Formula, Symmetry, System, experiment, Method, Remark, Result
neptunium palladium germanide NpPd₂Ge₂, I4/mmm, -, "a = 4.252, c = 10.11 Å (ThCr2Si2 type, X-ray powder diffraction)", DFT (PBEsol), -, unit-cell edge length a 4.113 Å; lattice parameter c 10.47 Å; ρ 11.16 g cm⁻³; mean distance to the closest neighbouring atom 2.591 Å; min. internuclear distance 2.410 Å
cubic zinc sulfide, -, "Ag_Zn center, 1/27 substitution", -, DD-RSH-CAM, doubtful, cell spin magnetic moment 1 μ_B
Cu2CdSiS4, Pmn21, "Rh substituting for Cu, 1 in 8", -, SOGGA11, doubtful: it includes the strain energy of another functional's geometry, substitution energy 1.69 eV
ruthenium iridium oxide RuIrO₄, Cmmm, -, -, DFT (r2SCAN), -, D(E) averaged from about 0.4 eV below to about 0.4 eV above EF 0.456 states/eV per atom
VPtS₂Se₂, C2/m, -, -, MACE-MPA-0 (machine-learned potential), doubtful: it includes the strain energy of another functional's geometry, formation energy -0.55 eV atom⁻¹
Ag-Al compound Ag₃Al₅, P3m1, -, -, DFT (LDA), -, D(E) averaged from about 0.4 eV below to about 0.4 eV above EF 0.364 states/eV per atom
cesium strontium fluoride, Pm3̄m, "Ba_Sr center, 1/8 substitution", -, DFT (r2SCAN), -, "unit-cell edge length a 4.803 Å; ⟨dNN⟩ (dopant site, 6-fold coordination) 2.484 Å; volume change per atom 2.477 %"
Sc₃AsTe, P2₁/m, "Bi_Sc center (12-fold site), 1/18 substitution", -, PET-MAD-S 1.6 (machine-learned potential), -, substitution energy 0.56 eV
ordered SnS₁.₆Se₀.₄, C2/m, "ultrathin sheet, 2-layer slab", -, r²SCAN+D3(BJ)-ATM, -, cleavage energy Ecl 0.24 J m-2
Zr₂Cu₂GeSiSb₂, P4̄m2, -, -, DFT (LDA), -, D(E) averaged from about 0.4 eV below to about 0.4 eV above EF 0.258 states/eV per atom
Zr-Ag-In compound Zr₅AgIn₃, P6₃/mcm, -, -, DFT (r2SCAN), -, unit-cell edge length a 8.754 Å; lattice parameter c 5.952 Å
CuGeNO, Pmc21, "(010) surface, 20.2 Å film", -, SevenNet-l3i5 (machine-learned potential), -, surface energy per unit area 1.33 J m-2
titanium dibromide, C2/m, "neutral Tiᵢ center, supercell size: 36 atoms", -, r²SCAN+D3(BJ), -, maximum local spin moment 1.599 μ_B
C14 Be2W, P63/mmc, "Zr substituting for W, 1 in 12", -, hybrid DFT (HSE06), doubtful: it includes the strain energy of another functional's geometry, substitution energy 1.47 eV
InSn2Te4, I-42d, -, -, DFT (r2SCAN), -, volume per atom 34.9 A^3/atom
D022 MoNi₃, I4/mmm, -, MoNi3 (Pmmn): volume = 11.90 Å³/atom (diffraction), MACE-MPA-0 (machine-learned potential), -, volume per atom 12.0 A^3/atom
ZrPtSi, P63mc, "Cu substituting for Pt, 1 in 12", -, r²SCAN+rVV10, -, D(E) averaged from about 0.4 eV below to about 0.4 eV above EF 0.278 states/eV per atom
La2Ni2O5, P42/m, -, -, hybrid DFT (HSE06), -, calculated VBM–CBM gap 3.34 eV
Ca-La-Ir compound Ca₂LaIr, Pnma, "(010) surface plane, 9.6 Å thick film", -, DFT (r2SCAN), -, mean distance to the closest neighbouring atom 2.859 Å; distance between the top and bottom atomic planes of the slab 8.121 Å; min. internuclear distance 2.706 Å
Zr-Au-Ag compound Zr₂AuAg, P4mm, "(110) surface plane, 9.8 Å thick film", -, PET-OMAD-S (machine-learned potential), -, surface energy per unit area 1.54 J m-2
calcium platinum boride CaPt₃B, Pm, "neutral Bᵢ center, supercell size: 30 atoms", -, r²SCAN+SOC, -, D(E) averaged from about 0.4 eV below to about 0.4 eV above EF 0.259 states/eV per atom
vanadium titanium tantalum oxide VTiTaO₆, P4₂nm, "neutral Oᵢ center, supercell size: 36 atoms", -, DFT (r2SCAN), -, cell spin magnetic moment 6 μ_B; maximum local spin moment 1.198 μ_B
B2 TiZn, Pm3̄m, "neutral V_Zn center, supercell of 32 atoms, under zinc-rich conditions", -, DFT (LDA), doubtful: it includes the strain energy of another functional's geometry, energy of formation 2.20 eV
ordered LiBr₀.₅I₀.₅, Cm, -, -, HISS, -, calculated VBM–CBM gap 5.66 eV
lead titanium oxide PbTi₂O₅, Pmmn, -, -, DFT (PBEsol), -, transverse sound velocity vt of the polycrystalline aggregate 2.474 km/s; ΘD (elastic) 340.8 K
Mo3Co, Pm-3n, "Pd substituting for Co, 1 in 8", -, DFT (r2SCAN), -, D(E) averaged from about 0.4 eV below to about 0.4 eV above EF 0.874 states/eV per atom; spin polarization near the Fermi level -16.62 %; cell spin magnetic moment 15.59 μ_B; maximum local spin moment 1.712 μ_B
Pb2SeTe, Pmn21, -, "PbSe0.5Te0.5 (alloy, Fm-3m): band gap = 0.3 eV (300 K, optical gap)", hybrid DFT (HSE06), -, calculated lowest direct bandgap 0.992 eV
barium calcium phosphide BaCa₂P₂, P3̄m1, "(101̄1) surface plane, 3.6 Å thick film", -, r²SCAN+D3(BJ)-ATM+SOC, -, calculated VBM–CBM gap 1.69 eV
Ir-Sn-Pb compound IrSn₂Pb₂, Pnc2, -, -, PET-MAD-S 1.6 (machine-learned potential), -, transverse sound velocity vt of the polycrystalline aggregate 1.483 km/s; ΘD (elastic) 167.7 K
TmAl3, Pm-3m, -, -, DFT (r2SCAN), -, formation energy -0.39 eV atom⁻¹
hafnium diselenide, R3̄m, "ultrathin sheet, 2-layer slab", "bulk HfSe2 (1T, P-3m1): smallest direct gap = 2.02 eV (reflectivity)", r²SCAN+D3(BJ), -, calculated lowest direct bandgap 1.784 eV
Mg-Ta-Rh compound MgTaRh₂, P4/mmm, -, -, PBEsol+DMFT, -, largest long-lived d-shell local moment in the paramagnetic state 0.065 μ_B; largest instantaneous d-shell magnetic moment 1.158 μ_B; mass enhancement m*/m 1.054